## rock-salt GaN (space group Fm-3m), Nb substituting for Ga, 1 in 27
PBEsol0 results
remark: doubtful: the moment doesn't fit the electron count, so bands are partly filled on this k-mesh
calculated largest gap near E_F: 2.079 eV
calculated energy gap between occupied and unoccupied states: 0.000 eV
total magnetization of the cell: 1.25 μB
highest spin magnetic moment among all atomic sites: 0.693 μB
measured: undoped GaN (P63mc): band gap = 3.34 eV